Simulation summary

formula & symmetry & case & functional & remark & atomic volume [Å³/atom] & lab value \\
\hline
manganese silicide MnSi$_{2}$ & P6$_{2}$22 & - & MACE-MPA-0 (machine-learned potential) & - & 11.4 & - \\
Cd$_{3}$Hg$_{2}$STe$_{4}$ & R3m & - & r²SCAN+rVV10 & - & 32.6 & - \\
AlB3P2Bi2 & Cmm2 & - & PBEsol & - & 17.7 & - \\
MgTi$_{2}$Rh$_{3}$ intermetallic & P4/mmm & - & HSE06 & - & 14.7 & - \\
tantalum titanium boride TaTiB$_{4}$ & Pmmm & superlattice with 1/1 periodicity & AM05 & - & 8.7 & - \\
MgNi$_{2}$Al intermetallic & P6$_{3}$/mmc & - & LAK & - & 14.2 & - \\
LaYCN$_{2}$O$_{2}$ & P3m1 & under an applied pressure of 5 GPa & PBEsol & - & 14.4 & - \\
4H-SiC & - & - & MS1 & - & 10.4 & SiC (R3m): volume 10.35 Å³/atom (diffraction) \\
Cu$_{2}$GeTe$_{3}$ & Cm & - & HSE06 & - & 27.1 & - \\
Sc$_{3}$Ir$_{3}$Rh$_{3}$AlGa$_{2}$ & Imm2 & - & r2SCAN & - & 14.9 & - \\
Cr3N2 & R-3m & - & r2SCAN & - & 8.7 & - \\
GeGaSbSe & P3m1 & - & LDA & doubtful: it relaxed to a cell whose proportions differ from the given one's by over 8% & 25.7 & - \\
BeZn3SSe3 & P3m1 & - & PBEsol & - & 20.2 & - \\
Ca$_{2}$Cu$_{4}$SeO$_{3}$ & Cm & - & SevenNet-l3i5+D3(BJ) (machine-learned potential) & - & 13.8 & - \\
Ru2Ir2Co & Immm & - & HSE06 & doubtful & 13.5 & - \\
magnesium cadmium mercury sulfide MgCdHg$_{2}$S$_{4}$ & I-42m & - & HISS & - & 24.5 & - \\
Bi$_{5}$SbO$_{8}$S & P1 & - & PBEsol & - & 17.8 & - \\
barium magnesium antimonide BaMg$_{2}$Sb$_{2}$ & I4/mmm & - & MS2 & - & 30.4 & BaMg2Sb2 (P-3m1): volume 31.92 Å³/atom (diffraction) \\
molybdenum phosphide MoP & P-6m2 & - & HSE06 & - & 14.1 & volume 14.35 Å³/atom (diffraction) \\
gold rhodium oxide AuRhO$_{2}$ & P6$_{3}$/mmc & - & HSE06 & - & 12.6 & - \\
Pt$_{8}$Ga intermetallic & I4/mmm & - & r²SCAN+rVV10 & - & 14.9 & - \\
A15 V3Ge & Pm-3n & - & r²SCAN+rVV10 & - & 13.2 & volume 13.48 Å³/atom (diffraction) \\
H$_{2}$InCl$_{5}$ & P1 & - & r²SCAN+D3(BJ)+SOC & - & 24.0 & - \\
Fe$_{4}$Ir intermetallic & I4/m & uniaxial strain ε = +1% along [110] & HSE06 & - & 13.0 & - \\
Y2Co3Ge & R-3m & - & PBEsol & - & 15.1 & - \\
ScPt$_{2}$Ag intermetallic & P4/mmm & - & r²SCAN+SOC & - & 16.8 & - \\
HfTi$_{3}$C$_{2}$As$_{2}$ & P3m1 & - & r2SCAN & - & 13.9 & - \\
Lu$_{2}$C$_{3}$N$_{6}$ & R32 & biaxial ε$_{∥}$ = +0.75%, (10-10) plane & AM05 & - & 15.3 & unstrained Lu2C3N6 (R32): volume 15.16 Å³/atom (293 K, diffraction) \\
In2BP3 & I-4m2 & -1.5% uniaxial strain along [001] & TPSS & - & 20.6 & - \\
lanthanum iron carbide LaFeC & P4/nmm & - & r2SCAN & - & 17.2 & - \\
indium aluminum sulfide InAlS$_{2}$ & C2/m & - & HSE06 & - & 25.8 & - \\
In$_{3}$AlP$_{3}$As & Amm2 & - & HSE06 & - & 24.9 & - \\